Calculated properties

compound, symmetry, case, theory, remark, result, expt.
MnMg2S3, I-4m2, -, DFT (PBEsol), -, formation energy -1.12 eV/atom, -
hafnium zirconium niobium nitride (HfZr₂NbN₄), No. 65, -, DFT (PBEsol), -, lattice constant a 6.366 Å; lattice constant b 8.993 Å; lattice constant c 3.174 Å; density 9.318 g/cm³; mean distance to the nearest neighbour 2.233 Å; shortest distance from Nb to its first shell of neighbours 2.272 Å, -
HfGeO₄, No. 88, +1.5% (001) biaxial strain, DFT (PBEsol), doubtful, hole mass (harmonic mean over directions) 0.879 m_e; energy relative to the unstrained cell 6.603 meV/atom, -
molybdenum phosphide (MoP), No. 194, -, DFT (PBEsol), -, lattice constant a 3.194 Å; lattice constant c 6.399 Å; density 7.455 g/cm³; mean distance to the nearest neighbour 2.441 Å; shortest distance from Mo to its first shell of neighbours 2.441 Å; longest distance from Mo to its first shell of neighbours 2.441 Å, "MoP (hexagonal, P-6m2): density 7.34 g/cm³ (298 K)"
indium gallium antimonide (InGa₂Sb₃), No. 156, -, DFT (PBE), -, density 5.329 g/cm³; mean distance to the nearest neighbour 2.719 Å; lattice constant a 4.495 Å; lattice constant c 11.03 Å; mean distance from the Sb site to its 4 nearest neighbours 2.756 Å, -
K4HBr3, P4/mmm, -, DFT (PBEsol), -, volume 33.1 Å³/atom, -
vacancy-ordered double perovskite Rb2SnBr6, Fm-3m, -, SevenNet-0 (machine-learned potential), -, volume 36.7 Å³/atom, -
Al₂PAs, No. 160, "-3% biaxial strain in (0001), no Poisson relaxation", DFT (PBE), -, mean electron effective mass 0.32 m_e, -
In₂B₃N₃As₂, No. 160, -, rVV10, doubtful, density of states within about 0.2 eV of the Fermi level 0.172 states/eV per atom, -
Pd2Si, Pnnm, at 5 GPa, DFT (r2SCAN), -, volume 14.5 Å³/atom, Pd2Si (P-62m) at ambient pressure: volume 13.94 Å³/atom (diffraction)
ZnSiN₂, No. 156, -, DFT (PBE), -, mean electron effective mass 0.24 m_e, -
ruthenium oxide (RuO₄), No. 15, at 4 GPa, r²SCAN+D3(BJ), -, hole mass (harmonic mean over directions) 1.705 m_e, -
potassium copper chromium nitride (KCuCrN₂), No. 115, -, DFT (PBEsol), -, density 4.083 g/cm³; mean distance to the nearest neighbour 2.126 Å; lattice constant a 3.494 Å; lattice constant c 6.085 Å; mean distance from the Cr site to its 4 nearest neighbours 1.966 Å, -
Ce2BiO2, I4/mmm, -, PET-OMat-S (machine-learned potential), -, volume 21.3 Å³/atom, volume 22.35 Å³/atom (diffraction)
Ga₂AlPAs₂, No. 8, "+2% biaxial strain in (001), no Poisson relaxation", DFT (PBE), -, hole mass (harmonic mean over directions) 0.160 m_e, -
hafnium oxide (HfO₂), No. 137, -, hybrid DFT (HSE06), -, calculated smallest direct gap 6.476 eV, "HfO2 (monoclinic, P21/c): smallest direct gap 5.61 eV (powder, 300 K, diffuse reflectance)"
YAu₂Tl intermetallic, No. 225, -, MS2, doubtful: it includes the strain energy of another functional's geometry, formation energy -0.62 eV/atom, -
GeSiO4, Cmmm, +1% uniaxial strain along [010], DFT (PBE), without LO-TO splitting, highest zone-center phonon frequency 835 cm-1, -
V₉Zr intermetallic, No. 187, -, PET-MAD-S 1.6 (machine-learned potential), without LO-TO splitting, highest zone-center phonon frequency 310 cm-1, -
barium strontium titanium oxide (BaSrTi₂O₆), No. 123, +3% (001) biaxial strain, DFT (PBE), -, mean electron effective mass 0.63 m_e, -
GeSiN₂O, No. 9, "ε = +2% along [010], all other strain components zero", BLYP, -, mean electron effective mass 0.49 m_e, -
RuFe intermetallic, No. 166, -, DFT-LDA, not the ground state, calculated band gap 0.00 eV, -
orthorhombic perovskite TiFeO₃, -, +1% (100) biaxial strain, SevenNet-l3i5 (machine-learned potential), not the ground state, volume 10.5 Å³/atom, unstrained TiFeO3 (R-3): volume 10.53 Å³/atom (diffraction)
In2AlN2As, P3m1, -, PBE+D3, -, formation energy -0.27 eV/atom, -
rock-salt SrTe, Fm-3m, -, HSE06@PBE, -, calculated smallest direct gap 3.229 eV, smallest direct gap 3.6 eV (optical spectroscopy)
ScNbS4, P2/m, +0.75% biaxial strain in the (100) plane, PBE+D3(BJ), -, lattice constant a 5.536 Å; lattice constant b 3.513 Å; lattice constant c 6.185 Å; density 3.673 g/cm³; mean distance to the nearest neighbour 2.462 Å; shortest distance from Sc to its first shell of neighbours 2.532 Å, -
In2AlN3, Cmc21, -1.6% biaxial strain in the (100) plane, revPBE+D3(BJ), -, volume 13.5 Å³/atom, -
Cs2SiF6, Fm-3m, +2% uniaxial strain along [111], r²SCAN+D3(BJ), -, volume 19.2 Å³/atom, unstrained Cs2SiF6 (Fm-3m): volume 19.52 Å³/atom (diffraction)
Cs3KAg2Sb2, Pm, -, DFT (PBE), -, volume 41.9 Å³/atom, -
Ge₃ZrO₈, No. 121, -, DFT (PBEsol), -, calculated band gap 1.87 eV, -
barium iron niobium oxide (BaFe₂NbO₆), No. 146, -, SevenNet-0 (machine-learned potential), -, volume 13.4 Å³/atom, -
GaAlPAs, No. 156, "+1% biaxial strain in (0001), no Poisson relaxation", GFN1-xTB (tight binding), -, "energy relative to the unstrained cell 2.139 meV/atom; mean in-plane stress, positive in tension 1.504 GPa", -